Computed values

We ran r²SCAN on Sc5SiS4 (space group #87) and found that its calculated band-gap energy is 0.00 eV.

When ordered Ga0.6Al0.4P0.8As0.2 (space group #160) (on the lattice of Ga3Al2P4Sb) is calculated with r²SCAN, the calculated band-gap energy is 1.63 eV.

We ran HISS on β-SnSe (at 2 GPa) and found that its calculated band-gap energy is 0.41 eV. When SnSe (orthorhombic GeSe-type, Pnma) at ambient pressure is measured, the band gap is 0.92 eV.

When Cu2CdGeS2Te2 (space group #42) (+1.5% uniaxial strain along [001], other dimensions held) is calculated with HSE, the calculated band-gap energy is 0.81 eV.

We ran HSE on MgBe2Zn2S5 (magnesium beryllium zinc sulfide) (space group #160) (-2% biaxial strain in the (10-10) plane) and found that its calculated band-gap energy is 3.78 eV.

We ran HSE on intermetallic WCr4Al (space group #216) and found that its calculated band-gap energy is 0.00 eV.

When C6H10Cl4N4Pd (space group #2) is calculated with HISS, the calculated band-gap energy is 4.40 eV.

We ran HSE on Ba2InBi5 (space group I4mm) (-3.6% uniaxial strain along [110]) and found that its calculated band-gap energy is 0.00 eV.